Within r²SCAN+U, spinel CoFe2O4 in Fd-3m is found to have a compression modulus of 183 GPa. Experiment gives CoFe2O4 (Fd-3m) a bulk modulus of 185.7 GPa (single crystal, from measured single-crystal elastic constants).
Within r²SCAN+rVV10, the (131) facet of InBr in Cmcm, No. 63 is found to have an E_surf of 0.25 J/m^2.
Na5YO4 in Pmmn was studied in hybrid DFT (HSE06), where its computed direct band gap equals 3.96 eV.
Within DD-r²SCANH with spin-orbit coupling, ordered AlSb0.5P0.5 in P-4m2, No. 115 is found to have a computed band gap of 1.27 eV.
Within DFT (r2SCAN), ZrPtZn5 in P4/mmm is found to have a mean atomic volume of 16.6 Å³/atom.
Within DFT (r2SCAN), Sn7Be16WGe8As32 in P-4, No. 81 is found to have a computed band gap of 0.61 eV.
Within DFT (r2SCAN), the (111) facet of half-Heusler SnGaLi in F-43m, No. 216 is found to have an E_surf of 0.82 J/m^2.
Within DFT (r2SCAN), Nb3GaC2 in P63/mmc is found to have an equilibrium crystal shape (ECS) elongation of 1.25, an ECS flatness of 1, a dominant facet family's share of the equilibrium crystal shape (ECS) area of 44 %, a surface energy weighted by Wulff facet area fractions of 2.22 J/m^2, an E_f of a 5 nm nanoparticle of -0.401 eV/atom and a Wulff shape sphericity Ψ of 0.92.
Zn2SiO4 in I-42d, No. 122 was studied in DFT (r2SCAN) (remark: with most of the surface rearranged), where its equilibrium crystal shape (ECS) elongation equals 1, its ECS flatness equals 1.01, its dominant facet family's share of the equilibrium crystal shape (ECS) area equals 59 %, its surface energy weighted by Wulff facet area fractions equals 1.14 J/m^2, its E_f of a 5 nm nanoparticle equals -2.141 eV/atom and its Wulff shape sphericity Ψ equals 0.908.
Within DFT (r2SCAN), the (110) surface of Zr2CoCuSn2 in I-42d (no spin) is found to have an E_surf of 1.93 J/m^2.
Ba2SiTe4 in P21/m, No. 11 was studied in r²SCAN+rVV10, where its elastic shear modulus equals 12 GPa and its tensile modulus equals 31 GPa.
The (11-22) facet of ordered Hf0.5Zr0.5 in P-6m2, No. 187 was studied in DFT (r2SCAN), where its E_surf equals 2.04 J/m^2.
Within r²SCAN+rVV10, HgDy4Se2 in R-3m, No. 166 (remark: 4f moments left out; the magnetic order is undecided) is found to have a largest atomic magnetic moment of 0.15 μ_B, a saturation magnetisation μ_0M_s of 0.05 T and a magnitude of the spin polarisation P at the Fermi energy of 27 %.
Within DFT (r2SCAN), Al3Pu in Pm-3m, No. 221 is found to have a magnetic moment per atom of 0.00 μB per atom.
Within DFT (r2SCAN), AgSr3O4 in Pm-3m, No. 221 is found to have a density ρ of 5.62 g cm⁻³, an E_hull (compound itself excluded from the hull) of 84 meV atom⁻¹, an atomization energy per atom of 4.68 eV/atom and a DOS at the Fermi level of 0.21 per eV per atom.
CoZrP in Pnma, No. 62 was studied in r²SCAN+rVV10, where its compression modulus equals 210 GPa.
Within HSE06, as a correction to r²SCAN+rVV10, the (110) facet of Bi4O7 in P-1, No. 2 is found to have a HSE06 ionization potential of 5.27 eV and an electron affinity χ of the lowest-energy surface calculated with HSE06 of 2.90 eV.
Within the study of a defect (r²SCAN+rVV10, against HSE06's band edges), interstitial H in Cu2CdGeTe4 in I-42m is found to have an E_form (mid-gap Fermi level, growth conditions favoring the defect) of 1.74 eV.
The (111) facet of Sc3GeN in P4/mbm, No. 127 was studied in DFT (r2SCAN), where its E_surf equals 1.50 J/m^2.
Ir5MnMg2B2 in P4/mbm, No. 127 was studied in DFT (r2SCAN), where its mean atomic volume equals 12.9 Å³/atom.
HgAgBa in P-6m2, No. 187 was studied in DFT (r2SCAN), where its E_f equals -0.44 eV/atom.
Ba5Sb2O2 in Cc, No. 9 was studied in DFT (r2SCAN), where its E_f equals -1.98 eV/atom.
Within DFT (r2SCAN), Co9S8 in Fm-3m is found to have a density ρ of 5.69 g cm⁻³, an atomization energy per atom of 4.32 eV/atom and a DOS at the Fermi level of 0.298 per eV per atom. Experiment gives Co9S8 (Fm-3m) a density of 5.34 g/cm³ (pentlandite, X-ray cell) and a cohesive energy of 4.23 eV per atom.
W4SrO12 in Im-3m, No. 229 was studied in DFT-PBEsol, where its elastic shear modulus equals 133 GPa and its tensile modulus equals 337 GPa.